{"compound": "trigonal CrCdKBr₆", "space_group": "P312", "system": "+1% biaxial strain in (0001), no Poisson relaxation", "method": "hybrid DFT (HSE06)", "computed band gap [eV]": 3.18}
{"compound": "triclinic Zn₂As₂O₇", "space_group": "P-1", "method": "PBE0-1/3", "absorption edge at α = 10 μm⁻¹ [eV]": 6.956, "reflectivity R(λ = 589 nm) [%]": 7.020, "index of refraction n for 589 nm light": 1.721, "extinction coefficient k at 589 nm": 0.000, "index of refraction n for 193 nm light": 2.002, "extinction coefficient k at 193 nm": 0.067}
{"compound": "hexagonal close-packed Al", "system": "+0.8% strain applied along the [0001] axis", "method": "PET-OMat-S (machine-learned potential)", "cell volume per atom [Å^3/atom]": 16.6, "measured": "unstrained Al (Fm-3m): volume 16.60 Å³/atom (diffraction)"}
{"compound": "monoclinic Al₂B₄SbAs₅", "space_group": "Cm", "method": "TASK", "electronic density of states near the Fermi level (within about 0.4 eV) [states/eV per atom]": 0.078}
{"compound": "rock-salt HfN", "space_group": "Fm-3m", "method": "SOGGA11", "ΔHf [eV/atom]": -1.86, "measured": "formation enthalpy -88.2 kcal/mol, or -1.91 eV/atom (B1, 298 K)"}
{"compound": "rhombohedral C₄Cl₃CoO₄Sn", "space_group": "R3", "method": "rVV10", "frequency of the lowest Γ-point optical mode (negative values denote imaginary frequencies) [cm^-1]": 53.27}
{"compound": "tetragonal Al₂Y₆CN", "space_group": "P4/mmm", "method": "OFR2", "ΔHf [eV/atom]": -0.81}
{"compound": "orthorhombic CrAg₃Rb₂O₄", "space_group": "Ibam", "method": "PBE+U", "net spin moment [μB/atom]": 0.20}
{"compound": "cubic AgBC₄N₄", "space_group": "P-43m", "system": "(001)-plane biaxial strain: +0.8%", "method": "hybrid DFT (HSE06)", "ρ_calc [g/cm³]": 1.909, "average nearest-neighbor distance [Å]": 1.307, "min. N–1NN distance [Å]": 1.151, "maximum first-shell N–neighbour separation r_max [Å]": 1.151, "strain perpendicular to the (001) plane [%]": -1.415, "measured": "unstrained AgBC4N4 (cubic, P-43m): density 1.964 g/cm³ (X-ray density)"}
{"compound": "tetragonal AgSbH₆", "space_group": "P4/mmm", "system": "P4/mmm atomic arrangement with 67% mixed pairs", "method": "DFT (r2SCAN)", "computed band gap [eV]": 0.00}
{"compound": "β-Cr₂N", "space_group": "P-31m", "method": "r2SCAN+rVV10", "cell volume per atom [Å^3/atom]": 9.4, "measured": "volume 9.97 Å³/atom (diffraction)"}
{"compound": "Bi2Ge3O9", "space_group": "P63/m", "system": "+1.5% biaxial strain in the (0001) plane", "method": "M06-SX", "computed band gap [eV]": 4.94}
{"compound": "orthorhombic AlCd₂NS₂", "space_group": "Cmc2₁", "method": "DFT (r2SCAN)", "harmonic mean of the directional hole effective masses [mₑ]": 0.762}
{"compound": "orthorhombic SnZnN₂", "space_group": "Pna2₁", "method": "DFT (r2SCAN)", "CBM effective mass [mₑ]": 0.07}
{"compound": "hexagonal YSc₃N₂", "space_group": "P6₃/mmc", "method": "DFT-PBEsol", "cell volume per atom [Å^3/atom]": 16.4}
{"compound": "tetragonal Ta₂AlTiO₈", "space_group": "I-4", "method": "hybrid DFT (HSE06)", "net spin moment [μB/atom]": 0.08}